Ga3AlNSb3 (#8); PBEsol; volume per atom 23.3 Å³/atom
Mg2ZnNi (#123); LDA (remark: doubtful); ⟨vF⟩ 8.071 10⁵ m/s
chalcopyrite ZnSnN2 (I-42d), at 5 GPa; ωB97X; volume per atom 13.2 Å³/atom
TaNb4Mo (#65), +2% uniaxial deformation along [100]; r2SCAN; volume per atom 17.7 Å³/atom
MoSi2-type Au2Al, (001)-plane biaxial strain: -0.5%; r2SCAN; lattice parameter a 3.328 angstrom; unit-cell parameter c 8.844 angstrom; calculated density 14.28 g cm⁻³; nearest-neighbor distance averaged over all atoms 2.726 angstrom; shortest center-to-vertex distance in the Al coordination polyhedron 2.726 angstrom; longest center-to-vertex distance in the Al coordination polyhedron 3.328 angstrom
Sc4IrAg3 (#123); r2SCAN; E_f -0.50 eV/atom
ordered RhIn0.2Al0.8 (#123); HSE06 (remark: without LO-TO splitting); highest optical phonon frequency at Γ 414 cm^-1
AtCl3 (#36); r²SCAN+D3(BJ); volume per atom 31.6 Å³/atom
TiPdAu (I4mm), -0.5% biaxial strain in the (110) plane; PET-OMAD-S (machine-learned potential); lowest optical phonon frequency at Γ (imaginary shown as negative) 135.8 cm^-1
Ba2LaRuO6 (#2); PBEsol+SOC (remark: not the ground state); net magnetization 0.30 μ_B/atom
TiTaNi (Fmmm); PBEsol; calculated band gap 0.00 eV
delafossite PdCoO2 (#166), (10-10)-plane biaxial strain: -0.8%; PET-OMat-S (machine-learned potential); lowest optical phonon frequency at Γ (imaginary shown as negative) 155.8 cm^-1
Pt2Al (#36); PBEsol; lowest optical phonon frequency at Γ (imaginary shown as negative) 50.49 cm^-1
Al3N2As (#156), lattice fixed to that of Al3N2P; HSE06; average DOS within approximately ±0.4 eV of the Fermi level 0.071 states/eV per atom
HfTi2S6 (#12); MS2; calculated band gap 0.51 eV
Au2CuVTe4 (#111); PBEsol (remark: doubtful); mean high-frequency relative permittivity 13.22; polarization-averaged long-wavelength refractive index 3.636
ordered Mg0.5Cd0.25Zn0.25O (#166); PBEsol; calculated band gap 1.75 eV
Zr2In2N (#166); PET-MAD-S 1.6 (machine-learned potential) (remark: without LO-TO splitting); highest optical phonon frequency at Γ 467 cm^-1
herzenbergite (SnS), (001)-plane biaxial strain: -0.75%; CAM-B3LYP; calculated band gap 3.84 eV [observed: unstrained SnS (Pnma): band gap = 1.01 eV (powder, diffuse reflectance spectroscopy)]
Ti2WIn (#123); PBEsol; E_f -0.21 eV/atom
Nb2RuNi (#123); HSE06 (remark: without LO-TO splitting); highest optical phonon frequency at Γ 258 cm^-1
Hf3S3Se2Te (#156); r²SCAN+rVV10; calculated density 6.880 g cm⁻³; nearest-neighbor distance averaged over all atoms 2.621 angstrom; lattice parameter a 3.718 angstrom; unit-cell parameter c 18.49 angstrom; average Hf-site bond length (6 nearest neighbors) 2.641 angstrom
ordered TiSi0.5Ge0.5 (#47); HSE06; lowest optical phonon frequency at Γ (imaginary shown as negative) 96.47 cm^-1
ordered In0.2Ga0.8P (#160), +1% uniaxial deformation along [0001]; GFN1-xTB (tight binding); ΔE vs. the undeformed cell 0.874 meV per atom; uniaxial stress σ (positive in tension) 1.218 GPa
TlHSe (#6), lattice fixed to that of CsHSe; LDA+SOC; calculated band gap 0.73 eV
CdAu2Al (#8); vdW-DF3-opt1 (remark: doubtful: it includes the strain energy of another functional's geometry); E_f -0.21 eV/atom
ordered Mg0.25Hg0.75S0.5Se0.5 (#160); CAM-B3LYP+SOC; calculated band gap 2.65 eV
Ba9Te2Se (C2/m); PET-OMAD-S (machine-learned potential); shear modulus (VRH average) 5.84 GPa; Young's modulus E in the Hill approximation 15.00 GPa; largest normal-mode wavenumber at the simulation cell's Brillouin-zone center 121.0 cm^-1; energy of mixing ΔE_mix (reference states: Ba3Se and Ba3Te, both in space group R-3m) 3.313 meV per atom; polycrystalline Poisson's ratio ν (Hill average) 0.283; polycrystalline longitudinal sound velocity 2.188 km s⁻¹
tetradymite (Bi2Te2S) (#166), shear strain of +1.12% between the [1-100] and [0001] directions; r²SCAN+rVV10; lowest optical phonon frequency at Γ (imaginary shown as negative) 35.80 cm^-1
CsSnFBr2 (#11); LDA; E_f -2.00 eV/atom
SiCl4 (#15), under 3 GPa; rVV10; lowest optical phonon frequency at Γ (imaginary shown as negative) 66.00 cm^-1
YScAl4 (#216); r2SCAN; intrinsic resistivity at 300 K 22.5 micro-ohm cm